DFT (PBEsol) gives BeZn2S3 in R3m a hole eff. mass (directional harmonic avg.) of 0.494 mₑ, a G_VRH of 39.65 GPa, an isotropic Young's modulus in the Voigt–Reuss–Hill (VRH) scheme of 102.7 GPa, an elastic stiffness c11 of 135.5 GPa and an elastic stiffness c12 of 59.13 GPa. DFT (PBEsol) predicts that Y₄As₃N in Pm-3m, #221 has a bulk modulus B of 92 GPa. DFT (PBEsol) predicts that LaOH in R-3m, #166 (cell parameters taken from AcOH) has a computed Eg of 2.8 eV. MS-B86bl predicts that IrPt in I4₁/amd, #141 has a volume per atom of 14 Å3/atom. r²SCAN+SOC gives L21 MnCo₂Al a highest spin moment of any atom of 2.944 μ_B and a largest orbital moment magnitude on any atom of 0.011 μ_B. PET-OMat-S (machine-learned potential) gives TaNiGa in F-43m, #216 (-1% isotropic strain within the (001) plane) (remark: without LO-TO splitting) a highest phonon wavenumber at q = 0 (without LO–TO splitting) of 271 cm⁻¹. PET-OMAD-S (machine-learned potential) gives Cu₆Si₂N in Fm-3m, #225 (remark: without LO-TO splitting) a highest phonon wavenumber at q = 0 (without LO–TO splitting) of 510 cm⁻¹. DFT (PBEsol) gives Y₆C₃Se₂S in C2/m, #12 (under 1.5 GPa) a volume per atom of 19 Å3/atom. DFT (PBEsol) predicts that BaSi₄O₉ in C2, #5 has a bulk modulus B of 150 GPa. DFT (PBEsol) predicts that Li₂LaS₃ in P-3m1, #164 has a volume per atom of 20 Å3/atom. HSE06 hybrid DFT predicts that Hg₂Zn₃SSe₄ in R3m, #160 (+2.4% isotropic strain within the (11-20) plane) has a computed Eg of 0.6 eV. vdW-DF2 gives Ag₃AlGa₂O₆ in C2/m, #12 a computed Eg of 0.7 eV. PET-OMAD-S (machine-learned potential) gives half-Heusler TiRhSb in F-43m, #216 a bulk modulus B of 135 GPa. r2SCAN meta-GGA predicts that Cd₂MnSe₃ in P6₃mc, #186 (remark: not the ground state) has an E_form of -0.8 eV/atom. MS-B86bl gives GaAl₃P₂Sb₂ in P-4m2, #115 ([001] axis strained uniaxially by +1%) a computed minimum vertical band gap of 1.073 eV. DFT (PBEsol) predicts that La₂PtAl₃ in R-3m, #166 has an E_form of -0.7 eV/atom. SevenNet-l3i5 (machine-learned potential) gives Mo₃Ge₂Si₄ in C222, #21 a bulk modulus B of 196 GPa. PET-MAD-S 1.6 (machine-learned potential) predicts that half-Heusler LiAlSn has a volume per atom of 22 Å3/atom. DFT (PBEsol) predicts that InScN₂ in I-42d, #122 has a bulk modulus B of 142 GPa. DFT (PBEsol) gives HfZrSnN in P-6m2, #187 a resistivity ρ at 300 K of 16 μΩ·cm. DFT (PBEsol) gives RbLi₂Bi in R-3m, #166 a G_VRH of 11.76 GPa, an isotropic Young's modulus in the Voigt–Reuss–Hill (VRH) scheme of 28.22 GPa, an elastic stiffness c11 of 54.75 GPa, an elastic stiffness c12 of 8.31 GPa, an elastic stiffness c13 of 1.31 GPa and an elastic stiffness c33 of 23.59 GPa. r2SCAN meta-GGA predicts that CaLaPdZn₂ in C2, #5 has a volume per atom of 22 Å3/atom. r2SCAN meta-GGA predicts that ZrAgGa2 in P4/mmm (-1.5% biaxial strain in the (001) plane) has a density of states within about 0.2 eV of the Fermi energy of 0.330 states/eV per atom, a mean Fermi velocity ⟨vF⟩ of 6.743 10⁵ m/s, a strain energy Es of 5.136 meV per atom and a ⟨σ∥⟩ (tension positive) of -3.025 GPa. DFT-LDA predicts that molybdenum diarsenide in C2/m, #12 has a volume per atom of 16 Å3/atom. In the lab, MoAs2 (C2) shows a volume of 16.77 Å³/atom (diffraction).